DFT results

Task: estimate the OFR2 result for tetragonal Hf2CrNi in P4/mmm (at the lattice parameters of Hf2CrPt).
Answer: theoretical E_gap 0.00 eV

Q: What does hybrid DFT (HSE06) give for MgSc2Ni in P4/mmm?
A: The theoretical E_gap is 0.00 eV.

Task: estimate the mBEEF result for monoclinic YHfFe2CGe2 in Cm.
Answer: theoretical E_gap 0.00 eV

Q: What does DFT (LDA) give for trigonal Nb10Ge7 in P-31m?
A: The theoretical E_gap is 0.00 eV.

Q: What does EV93 give for monoclinic Ga2Al3BAs6 in Cm ((010)-plane biaxial strain: +2.4%, cell clamped out of plane)?
A: The theoretical E_gap is 0.68 eV.

Task: estimate the DFT (LDA) result for monoclinic TaTi2S2Se4 in Cm ((001) plane strained biaxially by -0.5%).
Answer: theoretical E_gap 0.00 eV

Task: estimate the SCAN0 result for orthorhombic Fr4AuBr3 in Cmmm.
Answer: theoretical E_gap 4.69 eV

Task: estimate the HISS result for orthorhombic MoRu3Ni2 in Amm2 (uniaxial strain ε = +2% along [100]).
Answer: theoretical E_gap 0.00 eV

Q: What does r2SCAN+rVV10 give for LaHfNO2 in Pmma?
A: The theoretical E_gap is 1.67 eV.
Experiment gives LaHfNO2 (Pnma) a band gap of 3.35 eV.

Task: estimate the LDA (VWN) result for 3R-MoSe2 (under uniaxial strain of +2% in the [0001] direction, other dimensions fixed).
Answer: theoretical E_gap 0.98 eV
In experiments on MoSe2 (R3m), the optical gap is 1.54 eV (nanostructure, 1 layer, photoluminescence).

Task: estimate the hybrid DFT (HSE06) result for monoclinic SbP in C2/m (at a pressure of 2 GPa).
Answer: theoretical E_gap 0.00 eV

Task: estimate the vdW-DF-C09 result for monoclinic C18H14N2S4 in P21/c ((100) plane strained biaxially by -1%).
Answer: theoretical E_gap 2.23 eV

Task: estimate the DFT (r2SCAN) result for orthorhombic ordered Hf0.5Ti0.5NiSi in Amm2 ((001)-plane biaxial strain: +3%, cell clamped out of plane).
Answer: theoretical E_gap 0.00 eV

Task: estimate the hybrid DFT (HSE06) result for Ag8Ni in I4/mmm (+3% biaxial strain in the (001) plane, other dimensions held).
Answer: theoretical E_gap 0.00 eV

Q: What does rev-vdW-DF2 give for GaLuO3 in R3m?
A: The theoretical E_gap is 1.18 eV.

Task: estimate the MS0 result for rhombohedral Sb4MnSe8 in R-3m ((0001) plane strained biaxially by +0.8%).
Answer: theoretical E_gap 0.00 eV